Simulation summary

When α-BeI2 (Ibam) (+1.6% uniaxial strain along [001]) is calculated with vdW-DF-cx, the calculated band gap is 3.81 eV.

Experimentally, LaCuOS (P4/nmm) has a band gap of 3.1 eV (ZrCuSiAs type, direct). When LaCuOS (P4/nmm) is calculated with GW (G0W0 from PBE), the calculated band gap is 2.79 eV.

When WMoS3Se (Cm) ([001]–[010] shear strain: +6.75%) is calculated with PBE0@PBE, the calculated smallest direct gap is 2.830 eV.

When ordered Ga0.5Al1.5Se3 (Cm) is calculated with GGA-PBEsol, the hole mass (harmonic mean over directions) is 0.873 m_e.

Experiment gives ScMnO3 (hexagonal, P63cm) an ordered moment of 4 μB (for Mn, 4.2 K, approximate). When ScMnO3 (R-3c) is calculated with RPBE, the density of states within about 0.2 eV of the Fermi level is 0.115 states/eV per atom, the spin polarisation near the Fermi level is 99.97 % and the largest spin moment on one atom is 3.676 μB.

Experiment gives BN (hexagonal layered, P63/mmc) a smallest direct gap of 6.36 eV (film, 300 K, photocurrent excitation spectroscopy). We ran GGA-PBE on h-BN (P63/mmc) (-1.5% isotropic strain within the (0001) plane) and found that its calculated smallest direct gap is 3.651 eV.

We ran GGA-PBEsol on Au4Li (R-3m) ((0001) in-plane biaxial strain of -1.5%, no out-of-plane cell relaxation) and found that its density of states within about 0.2 eV of the Fermi level is 0.274 states/eV per atom.

Measurements on unstrained CoFe (phase not stated) find a saturation moment per atom of 2.4 μB (293 K). When CoFe (C2/m) (uniaxially strained by +4.5% along [010]) is calculated with GGA-PBE, the magnetic moment is 2.19 μB/atom.

When GaAlB2N4 (Cm) (-2.4% isotropic strain within the (001) plane) is calculated with HSE06@PBE, the calculated band gap is 5.11 eV.

We ran MS2 on CoGe (Pm-3m) and found that its magnetic moment is 0.45 μB/atom.

In experiments on unstrained KLi6BiO6 (R-3m), the volume is 10.65 Å³/atom (293 K, diffraction). We ran PBE+D4 on KLi6BiO6 (R-3m) (uniaxially strained by +1.5% along [1-100]) and found that its volume is 11.1 Å³/atom.

We ran GGA-PBE on SrCaZr2O6 (P4/mmm) (remark: without LO-TO splitting) and found that its highest zone-center phonon is 775 cm-1.

We ran HSE06@PBE on KGaF4 (I4/mcm) and found that its calculated smallest direct gap is 6.928 eV.

When an atomically thin sheet of Li3ScGa2S6 is calculated with GGA-PBEsol, the formation energy is -1.04 eV/atom.

We ran GGA-PBEsol on Li2PbSb2O7 (I4/mmm) and found that its formation energy is -1.61 eV/atom.

Experimentally, unstrained Li3Sb (β, Fm-3m) has a band gap of 1.25 eV. When β-Li3Sb (-1.2% isotropic strain within the (111) plane) is calculated with B3LYP, the calculated band gap is 1.68 eV.

When ordered CdSe0.5Te0.5 (R3m) is calculated with Stillinger-Weber (force field) (remark: without LO-TO splitting), the highest zone-center phonon is 241 cm-1.

When an atomically thin sheet of AgGaSeTe is calculated with rSCAN, the density of states within about 0.2 eV of the Fermi level is 0.918 states/eV per atom.

We ran PBE+D3(BJ) on Ga4TeSe2S (P3m1) (remark: without LO-TO splitting) and found that its highest zone-center phonon is 310 cm-1.

When HgZn4S3Se2 (R3m) is calculated with DFT-LDA (remark: doubtful: it includes the strain energy of another functional's geometry), the formation energy is -0.64 eV/atom.

When InGaO3 (P63/mmc) is measured, the volume is 11.42 Å³/atom (diffraction). We ran GGA-PBEsol on InGaO3 (R3c) and found that its volume is 11.0 Å³/atom.

When SbVSe4 (P-6m2) (+1% isotropic strain within the (0001) plane) is calculated with PBE+D3(BJ), the lattice constant a is 3.499 Å, the lattice constant c is 12.75 Å, the density is 6.002 g/cm³, the mean distance to the nearest neighbour is 2.662 Å, the shortest distance from Se to its first shell of neighbours is 2.541 Å and the longest distance from Se to its first shell of neighbours is 2.782 Å.

In the lab, Co (Fm-3m) shows a saturation moment per atom of 1.7 μB (fcc, bulk phase value). We ran DFT-LDA on Co (Fm-3m) and found that its magnetic moment is 1.55 μB/atom.

We ran GGA-PBEsol on ordered RuSi0.25Ge0.75 (R3) and found that its volume is 13.8 Å³/atom.

We ran GGA-PBEsol on CdHfSi2O7 (C2) (-2.4% isotropic strain within the (100) plane) and found that its electron effective mass is 0.47 m_e.

When VSnSe4 (P-3m1) is calculated with DFT-LDA (remark: doubtful: it includes the strain energy of another functional's geometry), the formation energy is -0.42 eV/atom.

We ran rVV10 on SnSTe (P3m1) and found that its volume is 28.0 Å³/atom.

When AlN (P63mc) is measured, the volume is 10.43 Å³/atom (diffraction). We ran r²SCAN+D4 on wurtzite AlN (P63mc) and found that its volume is 10.3 Å³/atom.

We ran PET-OMat-S+D3(BJ) (machine-learned potential) on HfTiS4 (P-3m1) (+2% biaxial strain in the (0001) plane) (remark: without LO-TO splitting) and found that its highest zone-center phonon is 341 cm-1.

When Sn2FeTaO6 (P4/mmm) is calculated with PET-OMat-S (machine-learned potential), the volume is 13.0 Å³/atom.

We ran DFT-LDA on half-Heusler NbCoSb (+1.6% isotropic strain within the (001) plane) and found that its volume is 17.0 Å³/atom.

We ran GGA-PBE on InVO3 (Pnma) and found that its magnetic moment is 0.39 μB/atom.